First-principles data

Pd-Ag-Sn compound PdAg$_5$Sn$_2$ (P3m1), (11$\bar{2}$0) slab, 6.1 Å film; HSE06; calculated band-gap energy: 0.00 eV
Ta-Nb-W-Mo compound TaNbWMo, (110)-oriented film, about 9 Å thick, with Ru for the outermost Mo; WC; calculated band-gap energy: 0.00 eV
alpha-ZrSi (Pnma), (110) surface, 8.3 Å film; HSE03; calculated band-gap energy: 0.00 eV [measured: bulk ZrSi (B27, Pnma): band gap 0 eV (metallic, no gap)]
BaNiGe$_2$ (barium nickel germanide) (R$\bar{3}$m), (11$\bar{2}$0) slab, 6.1 Å film; HSEsol+SOC; calculated band-gap energy: 0.00 eV
Na6LaLuAs4 (C2/m); PBEsol+D3(BJ); calculated band-gap energy: 0.82 eV
Zn3Se2Te (P63mc), (10-10) surface, 10.6 Å film; HSE06; calculated band-gap energy: 2.20 eV
Ba-Sr-Ag-Bi compound BaSrAgBi (F$\bar{4}$3m), (110) slab, 5.7 Å film; r2SCAN; calculated band-gap energy: 0.23 eV
ordered Mg$_{0.4}$Zn$_{0.6}$Se (I$\bar{4}$m2), (100) slab, 8.1 Å film; HISS; calculated band-gap energy: 3.59 eV
ordered ZnS$_{0.75}$Te$_{0.25}$ (R3m), (11$\bar{2}$0) slab, 5.9 Å film; HSE12s+SOC; calculated band-gap energy: 2.86 eV
NiNbO$_4$ (nickel niobium oxide) (C2/m); HSE03; calculated band-gap energy: 0.00 eV
BaAu2SiSe4 (I222), (001) surface, 8.2 Å film; TM; calculated band-gap energy: 1.80 eV
Ca2AsI (R-3m), (11-20) surface, 4.3 Å film; PBEsol; calculated band-gap energy: 1.56 eV
Ti2Ni2Zn3 (R-3m); PBEsol; calculated band-gap energy: 0.00 eV
InAlTe$_3$ (indium aluminum telluride) (P2$_1$/c), (010) slab, 4.1 Å film; HSE06; calculated band-gap energy: 2.43 eV
SrCa$_2$Te$_3$ (strontium calcium telluride) (P$\bar{3}$m1), (10$\bar{1}$0) slab, 11.8 Å film; GAM; calculated band-gap energy: 0.46 eV
Cd1 H3 I3 S1 (P1), two-dimensional structure, 4 layers; HSE06+D3; calculated band-gap energy: 2.05 eV
Zr-Ag compound ZrAg$_4$ (Immm); r2SCAN+SOC; calculated band-gap energy: 0.00 eV
BaScCuTe$_3$ (barium scandium copper telluride) (P2$_1$/m), (010) slab, 8.5 Å film; HSE06; calculated band-gap energy: 2.07 eV
Ge4SeTe3 (Pm); B3PW91 (remark: doubtful); calculated band-gap energy: 1.06 eV
Hf$_2$N (dihafnium nitride) (Pnnm), (001) slab, 4.8 Å film; r2SCAN; calculated band-gap energy: 0.00 eV
Sc4RhGa3, (110) film, about 9 Å thick, with In for the outermost Ga; r2SCAN; calculated band-gap energy: 0.00 eV
La5IrGa2 (Pbam), (100) surface, 11.9 Å film; HSE06; calculated band-gap energy: 0.00 eV
La8P4SeS2 (C2/m); HSE06; calculated band-gap energy: 0.00 eV
Ca3 Cl3 P1 (Pm$\bar{3}$m); LC-ωPBE; calculated band-gap energy: 7.72 eV
Cd5 Se3 Te3 Zn1 (Pm); HSE06; calculated band-gap energy: 1.10 eV
SrZnO$_2$ (strontium zinc oxide) (P3$_1$21), (10$\bar{1}$0) slab, 16.3 Å film; HSE06; calculated band-gap energy: 3.44 eV [measured: SrZnO2 (Pnma): band gap 3.95 eV (nanostructure, optical absorption edge)]
BaI4 (P-1), (100) surface, 5.7 Å film; PBEsol; calculated band-gap energy: 1.81 eV
CoNiAs (cobalt nickel arsenide) (F$\bar{4}$3m), (110) slab, 9.5 Å film; HSE03; calculated band-gap energy: 0.00 eV
PbVO3Cl (Pnma), (001) surface, 3.6 Å film; HISS+SOC; calculated band-gap energy: 3.86 eV [measured: bulk PbVO3Cl (Pnma): band gap 2.25 eV (powder, diffuse reflectance)]
Ba1 Ge1 P1 Rh2, (100)-oriented film, about 8 Å thick, with Ir for the outermost Rh; HISS; calculated band-gap energy: 0.00 eV
Ca$_2$CdSb$_2$ (calcium cadmium antimonide) (Pnma), (010) slab, 9.2 Å film; PBEsol; calculated band-gap energy: 0.65 eV
Zr$_3$AlC (zirconium aluminum carbide) (Cmcm); r2SCAN; calculated band-gap energy: 0.00 eV